Simulation summary

HSE06 predicts that Zr<sub>3</sub>Cu (P4/mmm) has a V/N of 20.4 A^3/atom.
HISS predicts that Ti<sub>2</sub>PdNiZn<sub>2</sub>In<sub>2</sub> (P-4m2) has a V/N of 15.6 A^3/atom.
SG4 predicts that Be<sub>2</sub>SnGeP<sub>2</sub>As<sub>2</sub> (C2) has a V/N of 19.4 A^3/atom.
PBEsol+U predicts that Mg<sub>2</sub>Zn<sub>3</sub>O<sub>5</sub> (Imm2) has a V/N of 11.1 A^3/atom.
HSE06 predicts that PtRhCu<sub>10</sub> (C2/m) has a V/N of 12.4 A^3/atom.
HISS predicts that dimolybdenum nitride (R-3m) (at a pressure of 8 GPa) has a V/N of 11.4 A^3/atom. When Mo2N (I41/amd) at ambient pressure is measured, the volume is 11.76 Å³/atom (diffraction).
HISS+SOC predicts that titanium disulphide (Pca2<sub>1</sub>) has a V/N of 17.0 A^3/atom. When TiS2 (C2/m) is measured, the volume is 39.12 Å³/atom (diffraction).
PBEsol gives MgAs<sub>2</sub> (I4<sub>1</sub>22) (at a pressure of 2 GPa) a V/N of 22.6 A^3/atom.
r²SCAN gives RbKF<sub>2</sub> (Fm-3m) a V/N of 17.7 A^3/atom.
r²SCAN predicts that stannite-type Cu<sub>2</sub>CdGeTe<sub>4</sub> has a V/N of 28.7 A^3/atom.
rVV10+SOC predicts that InGa<sub>3</sub>PSb<sub>3</sub> (P3m1) (-1% uniaxial strain parallel to [0001]) has a V/N of 29.5 A^3/atom.
r²SCAN gives CsK<sub>2</sub>Nb<sub>3</sub>O<sub>9</sub> (P3m1) a V/N of 13.7 A^3/atom.